Simulation summary

Th7Te12 [#174] by r2SCAN+rVV10 → V/N 31 Å^3/atom
Ba3Pd2Bi7 [#65] by r2SCAN+rVV10 → elongation ratio of the Wulff shape 1.11, Wulff shape flatness 1.05, area fraction of the dominant facet family in the Wulff shape 38 %, weighted surface energy of the Wulff shape 0.562 J m-2, formation energy E_f of 5 nm NPs -0.533 eV per atom, equilibrium morphology sphericity 0.95
Ba16Ti7SnSe32 [#8], no spin by HSEsol → calculated E_gap 2.6 eV
Al2SbAs (110) [#122] by r2SCAN+rVV10 → surface energy per unit area 0.8 J m-2
Zr3C2 [#12] by r²SCAN → V/N 16 Å^3/atom
Sr3LaCr2Mo2O12 [#6], neutral O vacancy (VO), O-rich by r²SCAN → E_form 5.3 eV
Sm3Pt8Ge3 [C2/m] by r²SCAN → compression modulus 143 GPa
V [#229] by PBEsol → shear modulus G 37 GPa, Young's modulus 104 GPa [experiment: shear modulus = 46.5 GPa, Young's modulus = 127 GPa]
Y4GeN3 [#194] by HSE06 → calculated E_gap 0.0 eV
AgCuInGaTe4 [#82] by r²SCAN → D_calc 5.90 g/cc, energy relative to competing phases 6 meV/atom, atomisation energy per atom 2.99 eV per atom
RuGa15Bi8P8 [#5] by r2SCAN+rVV10 → shear modulus G 32 GPa, Young's modulus 83 GPa
YNbSi (001) [#129] by r2SCAN+rVV10 → surface energy per unit area 1.1 J m-2
MgHgSe2 [Pmn21] by HSE06 → net magnetization 0.0 Bohr magnetons per atom
Cs3MnCl6 [#139] by r2SCAN+U+rVV10 → V/N 35 Å^3/atom
Ca2SnGeSi2O10 [P-1], (110) surface by r²SCAN → ionisation energy 6.8 eV
Ga7Si8AsO28 [#1] by HSE06 → calculated E_gap 4.7 eV
BaGd2NiO5 [#71] by HSE06 → calculated minimum direct energy gap 3.79 eV, calculated E_gap with SO coupling 3.57 eV
MnCoSi2 [#4] by r²SCAN → compression modulus 207 GPa
In5Se (20-1) [#12] by r²SCAN → surface energy per unit area 0.3 J m-2
BaTm2O4 [#63] by HSE06 (remark: 4f levels left out) → calculated minimum direct energy gap 4.46 eV, calculated E_gap with SO coupling 4.40 eV
Ge2Te3 [#163] by r2SCAN+rVV10 → compression modulus 17 GPa
ZnBeO2 [I-42d] by r2SCAN+U, scaled to measurement → r2SCAN+U-derived photon energy of Mn(II) emission 2.17 eV
Ag2CdGeTe4 [#82], start: HSE06 by GW (G0W0@HSE06) → calculated E_gap 1.0 eV
MgMo2O7 (001) [#14] by the study of adsorption in HSE06+D4 (starting from r2SCAN's structures) → HSE06-D4 adsorption energy of OH 2.45 eV
NaCa3VN4 [#2], neutral N vacancy (Vac(N)) by r²SCAN → M_tot(with vacancy) − M_tot(pristine) 1 μB
Zr2TiO6 [#60] by r2SCAN+rVV10 → compression modulus 195 GPa
RbGdO2 [R-3m] by r²SCAN → V/N 18 Å^3/atom [experiment: volume = 17.79 Å³/atom (diffraction)]
Zn8TeSe7 [#216] by r²SCAN → V/N 23 Å^3/atom
SiS [#36] by HSE06 → calculated minimum direct energy gap 0.97 eV
MgBe2N2 [P-3m1] by r²SCAN → shear modulus G 182 GPa, Young's modulus 418 GPa
Sc2WO6 [Pbcn] by r²SCAN → E_f -3.2 eV per atom
Mo2RuB2 [Pnnm] by r²SCAN → shear modulus G 167 GPa, Young's modulus 426 GPa